Calculated properties

crystal; symmetry; method; result; experiment
rock-salt SnTe; -; PBEsol; "G_VRH 30.21 GPa; Hill-averaged Young's modulus 74.58 GPa; C11 135.8 GPa; C12 2.29 GPa; C44 16.61 GPa; Hill-averaged Poisson ratio 0.234"; shear modulus 20.8 GPa (isotropic average of measured elastic constants), Young's modulus 51.2 GPa (ultrasonic pulse echo), C11 109.3 GPa (298 K), C12 2.1 GPa (cubic, 293 K), C44 11.72 GPa (298 K), Poisson's ratio 0.3 (ultrasonic pulse echo)
Cs2K2NiO4; Cm; PET-OMat-S (machine-learned potential); "G_VRH 9.25 GPa; Hill-averaged Young's modulus 24.18 GPa; highest zone-center phonon frequency of the computed cell 559.7 cm-1; excess enthalpy over a mechanical mixture of C2/m Cs₄NiO₄ and C2/m K₄NiO₄ 23.37 meV/atom; Hill-averaged Poisson ratio 0.306; polycrystalline longitudinal sound velocity 2.969 km s⁻¹"; -
FrAgSnCl₅F; P1; PBEsol; "G_VRH 4.17 GPa; Hill-averaged Young's modulus 11.11 GPa; highest zone-center phonon frequency of the computed cell 488.4 cm-1; excess enthalpy over a mechanical mixture of P312 FrAgSnF₆ and P312 FrAgSnCl₆ -16.51 meV/atom; Hill-averaged Poisson ratio 0.331; polycrystalline longitudinal sound velocity 2.073 km s⁻¹"; -
ordered Zr₀.₇₅Ti₀.₂₅Rh; P4/mmm; PET-OMAD-S (machine-learned potential); "G_VRH 35.78 GPa; Hill-averaged Young's modulus 100.3 GPa; C11 202.0 GPa; C12 140.2 GPa; C13 157.7 GPa; C33 220.5 GPa"; -